Simulation summary

1. rhombohedral H4SrTi (space group R-3m), under 8 GPa: r²SCAN volume per atom 9.7 Å³ per atom
2. monoclinic Nb4PtRu5 (space group C2/m): r²SCAN volume per atom 15.5 Å³ per atom
3. trigonal MnN2Se2 (space group P-3m1), ε_biax = -1.5% in the (0001) plane: rev-vdW-DF2 volume per atom 20.1 Å³ per atom
4. orthorhombic Ag6Al6MoTi2W (space group Fmmm), ε_[010] = -2.4%, uniaxial: EAM (force field) volume per atom 17.2 Å³ per atom
5. hexagonal CoSiTi (space group P-62m), ε_biax = -1.5% in the (10-10) plane: PBEsol volume per atom 12.4 Å³ per atom
6. trigonal HfN3TaW (space group P3m1): PET-OMAD-S (machine-learned potential) volume per atom 10.6 Å³ per atom
7. rhombohedral Au2CZr2 (space group R-3m): PBEsol volume per atom 16.9 Å³ per atom
8. monoclinic AlTa2W8 (space group C2/m): HSE06 volume per atom 16.1 Å³ per atom
9. wurtzite gallium phosphide, under 2 GPa: r²SCAN volume per atom 19.8 Å³ per atom [experiment: GaP (F-43m) at ambient pressure: volume 20.24 Å³/atom (diffraction)]
10. monoclinic Rh2V3 (space group C2/c): MACE-MPA-0 (machine-learned potential) volume per atom 13.8 Å³ per atom
11. trigonal AgCo4Ni3 (space group P3m1): PBEsol volume per atom 11.2 Å³ per atom
12. Cs2FeBrF6 (space group I4/mmm), -1.2% uniaxial strain along [110]: r²SCAN volume per atom 19.8 Å³ per atom
13. orthorhombic Cr2Ta3W3 (space group Immm): HSE06 volume per atom 15.5 Å³ per atom
14. Co2IrNi3Ga2 (space group P-4m2), -0.75% biaxial strain in the (001) plane: CHGNet 0.3.0 (machine-learned potential) (remark: doubtful: it relaxed to a cell whose proportions differ from the given one's by over 8%) volume per atom 11.9 Å³ per atom
15. stannite Cu2HgS4Sn, under 2 GPa: r²SCAN volume per atom 20.8 Å³ per atom
16. tetragonal GeIn2S4 (space group I-4m2): PET-OMAD-S (machine-learned potential) volume per atom 21.1 Å³ per atom